Calculated properties

formula  symmetry  system  expt.  functional  remark  result
In2Ga3As5  Imm2  -  Ga0.6In0.4As (alloy, F-43m): band gap 0.9 eV (polycrystal, direct, n-type, extrapolated to 0 K, optical absorption)  HSE06  -  theoretical E_g (direct) 0.753 eV
tetragonal Cu2CdGeSe4  -  +1.6% strain along [100], no Poisson relaxation  unstrained Cu2CdGeSe4 (tetragonal stannite, I-42m): band gap 1.2 eV (single crystal, 300 K, optical absorption)  HSE12s  -  theoretical E_g (direct) 1.115 eV; strain energy 1.519 meV per atom; uniaxial stress (tension positive) 1.290 GPa
SnGeSi4  Imm2  at 1 GPa  -  M05-2X  -  theoretical E_g (direct) 2.659 eV
K2LiAlH6  Fm-3m  -  -  HSE06  -  theoretical E_g (direct) 4.042 eV
Li2MgTiSe4  P2/m  -  -  HLE16  -  theoretical E_g (direct) 0.173 eV
TeS2  C2  +2.25% shear strain between [001] and [010]  -  M05-2X  -  theoretical E_g (direct) 4.859 eV
IrSbTe  P213  -  -  LAK  -  theoretical E_g (direct) 1.436 eV
LiTaO2  P63/mmc  -  -  LDA (VWN)  -  theoretical E_g (direct) 1.890 eV
BaCO3  R3m  -0.5% isotropic strain within the (0001) plane  -  r²SCAN+rVV10  doubtful: it relaxed to a cell whose proportions differ from the given one's by over 8%  theoretical E_g (direct) 5.483 eV
CsKAuAs  Ama2  on the lattice of RbKAuAs  -  HSE06  -  theoretical E_g (direct) 1.682 eV
1T-PtS2  P-3m1  -1.5% biaxial strain in the (10-10) plane  -  LDA  -  theoretical E_g (direct) 0.755 eV
Ag4OBrI  I4mm  in the Na4OBrI lattice  -  HSE06  -  theoretical E_g (direct) 2.374 eV
MgO  Fm-3m  +1.5% uniaxial strain along [111]  unstrained MgO (Fm-3m): band gap 7.8 eV  r2SCAN  -  theoretical E_g (direct) 5.569 eV
Ti2Pt2GeSi  P-4m2  +1.2% isotropic strain within the (001) plane  -  r2SCAN  -  theoretical E_g (direct) 1.069 eV
Hg3Se2Te  C222  -  -  LC-ωPBE  -  theoretical E_g (direct) 3.742 eV
NaScS2O8  P-3m1  -  -  HSE06  -  theoretical E_g (direct) 6.136 eV
CsRbAl2S4  C2  under uniaxial strain of -3% in the [010] direction  -  N12-SX  -  theoretical E_g (direct) 4.615 eV
MgCN2  R-3m  under uniaxial strain of +0.5% in the [0001] direction  -  DD-r²SCANH  -  theoretical E_g (direct) 7.264 eV
Sc2SnSi3O11  P1  on the lattice of Al2SnSi3O11  -  DD-r²SCANH  -  theoretical E_g (direct) 7.410 eV
Na3HF2  Immm  under uniaxial strain of -1.6% in the [001] direction  -  HLE16  -  theoretical E_g (direct) 7.242 eV
Sr2SeF2  I4/mmm  on the lattice of Ba2SeF2  -  ωB97X  -  theoretical E_g (direct) 7.185 eV
Bi2STeBr2  P3m1  -  -  r²SCAN+rVV10  -  theoretical E_g (direct) 1.394 eV
Fr3CsPt2H4  Amm2  +3% biaxial strain in the (100) plane, other dimensions held  -  r²SCAN+SOC  -  theoretical E_g (direct) 1.267 eV
MgCdSeS  Pmm2  -2.25% isotropic strain within the (001) plane  -  HSE06  -  theoretical E_g (direct) 1.805 eV; strain energy 9.417 meV per atom; half-trace of the in-plane stress tensor (compression negative) -3.367 GPa